optB88-vdW run on ordered TiPtGe0.5Si0.5 (No. 115), As_Ge, 1-in-4 replacement (remark: doubtful: it includes the strain energy of another functional's geometry) finished: substitutional energy = 0.8 eV
PBE run on (110) CuInAl surface (No. 69), 4.4 Å slab finished: electronic density of states near the Fermi level (within about 0.2 eV) = 0.458 states/eV per atom
HSE06@PBE run on (110) diamond cubic Si surface (No. 227), 7.7 Å thick hydrogen-passivated film finished: calculated lowest direct bandgap = 1.852 eV [experimental value: bulk Si (diamond, Fd-3m): smallest direct gap 3.4 eV (approximate)]
PET-OMat-S+D3(BJ) (machine-learned potential) run on HfSn2SSe5 (Cm), sheet, 1 layer finished: cleavage energy E_cl = 0.3 J m-2
PBEsol run on (11-20) ordered In0.5Al0.5P surface (No. 156), 18.0 Å slab finished: mean distance to the closest neighbouring atom = 2.399 Å, z_max − z_min of the slab's atomic positions = 16.72 Å, minimum interatomic distance = 2.317 Å
B3LYP run on zinc-blende BP (F-43m) finished: calculated largest energy gap near the Fermi level = 2.693 eV, calculated E_gap (HOMO-LUMO) = 2.693 eV [experimental value: band gap 2.0 eV (300 K)]
PBE run on (11-20) ordered Hf0.5Zr0.5 surface (No. 187), 8.0 Å slab finished: surface energy = 1.8 J m-2
r2SCAN run on (001) TiO2-II surface, 9.8 Å slab finished: calculated bandgap = 2.9 eV [experimental value: TiO2 (Pbcn): band gap 3.18 eV (powder, nanostructure, valence-loss EELS and UV-VIS diffuse reflectance)]